Computed values

ZrIr8 (I4/mmm)
functional: LDA
density of states within about 0.2 eV of the Fermi level: 1.119 states/eV per atom

ordered La₄ScSbSe₀.₅S₁.₅ (#12)
functional: PET-OMat-S (machine-learned potential)
energy of formation: -1.13 eV per atom

LaAuCdAs2 (P3m1)
functional: r2SCAN
elastic constant C33: 70.33 GPa
elastic constant C44: 1.81 GPa
Poisson's ratio (Hill average): 0.363

BaSb₅O₈ (#83)
functional: r2SCAN
density: 6.108 g/cm³
mean distance to the nearest neighbour: 2.139 Å
lattice constant a: 7.405 Å
lattice constant c: 4.333 Å
mean distance from the Sb site to its first shell of neighbours: 2.348 Å

Mn5Fe4Pd (P4/mmm)
functional: LDA
net moment: 1.58 μB per atom

Pd₃In intermetallic (#221)
functional: LDA
volume: 15.2 Å³ per atom

FeCo₈ intermetallic (#139), uniaxial strain ε = +1% along [100]
functional: EAM (force field)
energy relative to the unstrained cell: 0.390 meV/atom
uniaxial stress, positive in tension: 1.343 GPa

La₂NiCu intermetallic (#123)
functional: SevenNet-0 (machine-learned potential)
remark: without LO-TO splitting
top optical phonon: 91 cm⁻¹

PbGeSi (#164), under biaxial strain of -1.2% in the (0001) plane
functional: r2SCAN
strain normal to the (0001) plane: 3.374 %

strontium palladium tin phosphide SrPd₂SnP (#107), under biaxial strain of -2.4% in the (001) plane
functional: MACE-MPA-0 (machine-learned potential)
volume: 20.9 Å³ per atom

Al8N2P4SbAs (Amm2), -0.75% uniaxial strain along [001]
functional: HSE06
theoretical band gap: 0.00 eV

scandium titanium bismuth oxide Sc₂TiBiO₆ (#146)
functional: r2SCAN
net moment: 0.10 μB per atom

strontium chromium fluoride SrCrF₆ (#166)
functional: PBEsol
volume: 12.4 Å³ per atom
lab value: volume 12.52 Å³/atom (diffraction)

scandium iron aluminum silicide Sc₂FeAl₄Si₂ (#139)
functional: HSE06
remark: without LO-TO splitting
top optical phonon: 406 cm⁻¹

tin zinc telluride Sn₄ZnTe₅ (#166)
functional: PBEsol
theoretical band gap: 0.00 eV

DyCu₂Pb₂ intermetallic (#139)
functional: PET-OMat-S (machine-learned potential)
remark: without LO-TO splitting
top optical phonon: 164 cm⁻¹

CoCl2 (Fm-3m)
functional: LDA
remark: not the ground state
largest spin moment on one atom: 2.329 μB
energy relative to the R-3m structure: 364.8 meV/atom
lab value: CoCl2 (rhombohedral, R-3m): ordered moment 3.1 μB (for Co, neutron diffraction)

Pt5SSe8Te (P3m1), +0.75% biaxial strain in the (0001) plane
functional: r2SCAN+D3(BJ)
strain normal to the (0001) plane: -1.785 %

rubidium aluminum phosphide RbAlP (#12), uniaxial strain ∥ [010]: +1.6%, transverse dimensions constant
functional: HSE06
theoretical smallest direct gap: 1.570 eV
hole mass (harmonic mean over directions): 0.466 m_e
energy relative to the unstrained cell: 1.474 meV/atom
uniaxial stress, positive in tension: 1.150 GPa

trilead tetraoxide (#55)
functional: HSE12s
theoretical smallest direct gap: 2.728 eV
hole mass (harmonic mean over directions): 0.648 m_e

FeRu₄In₅ intermetallic (#123), constrained to the FeCo₄In₅ lattice
functional: PBEsol
mean distance to the nearest neighbour: 2.669 Å
mean distance from the Ru site to its 8 nearest neighbours: 2.687 Å

KAlSiO4 (I-4), -1.5% biaxial strain in the (001) plane
functional: LDA
theoretical band gap: 4.83 eV

carbon bisulfide (#136)
functional: LDA
remark: without LO-TO splitting
top optical phonon: 1526 cm⁻¹
lab value: CS2 (Cmce): highest zone-centre phonon 1530 cm⁻¹ (ATR infrared)

Ta5Al (C2/m), at 3 GPa
functional: r2SCAN+SOC
volume: 17.5 Å³ per atom